DFT results

PbGeF6 (R-3, #148) by r2SCAN -> ΔE_f -2.69 eV atom⁻¹
Al2CN (P-3m1, #164) by r2SCAN -> ΔE_f -0.42 eV atom⁻¹
Re8OsIr (Amm2) by r2SCAN -> ΔE_f -0.10 eV atom⁻¹
CuPtF4 (P-1, #2) by r2SCAN+U -> ΔE_f -1.48 eV atom⁻¹
AgAuICl (Cc, #9) by HSEsol -> ΔE_f -0.28 eV atom⁻¹
Nb2Si3As (P4mm, #99) by r2SCAN -> ΔE_f -0.53 eV atom⁻¹
6R-TaS2 by r2SCAN+rVV10 -> ΔE_f -1.20 eV atom⁻¹; vs experiment: TaS2 (P63/mmc): formation enthalpy -354 kJ/mol (powder, Kubaschewski's thermochemical tables)
BaZn3Ga (I4mm) by r2SCAN -> ΔE_f -0.29 eV atom⁻¹
TiNb2 (P21/m) by r2SCAN+rVV10 -> ΔE_f 0.03 eV atom⁻¹
GaGeSe (P-3m1, #164) by r2SCAN+D4 -> ΔE_f -0.44 eV atom⁻¹
MnPdO4 (P2/c, #13) by r2SCAN+U -> ΔE_f -1.16 eV atom⁻¹
Li2Cu6Ti3GeO12 (P-1) by r2SCAN+U -> ΔE_f -2.02 eV atom⁻¹
Sn3Si2O(PO4)6 (R-3, #148) by r2SCAN -> ΔE_f -2.37 eV atom⁻¹
BeGe3O7 (Cmcm) by r2SCAN -> ΔE_f -1.85 eV atom⁻¹
ordered Ba0.5Sr0.5F2 (P4/mmm, #123) by r2SCAN -> ΔE_f -4.20 eV atom⁻¹
BaAu2 (P6/mmm, #191) by r2SCAN -> ΔE_f -0.82 eV atom⁻¹